DFT results

## Bi14O14(TeO3)4Te3 in Fmm2
r²SCAN+rVV10 results
volume per atom: 17.5 Å^3/atom

## CsCl-type TiZn
r2SCAN meta-GGA results
volume per atom: 15.2 Å^3/atom

## cubic Sc$_2$IrPt in Fm$\bar{3}$m
r2SCAN meta-GGA results
volume per atom: 17.1 Å^3/atom

## orthorhombic ordered Cd$_{0.5}$Zn$_{0.5}$Te$_{0.5}$S$_{0.5}$ in Pca2$_1$
HSE06 hybrid DFT results
volume per atom: 26.6 Å^3/atom

## Bi2ZnO4 in P42/mbc
r²SCANh results
volume per atom: 16.1 Å^3/atom

## cubic PdSnS in P2$_1$3
r²SCAN+rVV10 results
volume per atom: 19.3 Å^3/atom

## L21 Ru$_2$TiAl
r2SCAN meta-GGA results
volume per atom: 13.9 Å^3/atom

## ZnGeN2 in Pca21
r2SCAN meta-GGA results
volume per atom: 11.4 Å^3/atom
measured: ZnGeN2 (Pna21): volume 11.40 Å³/atom (diffraction)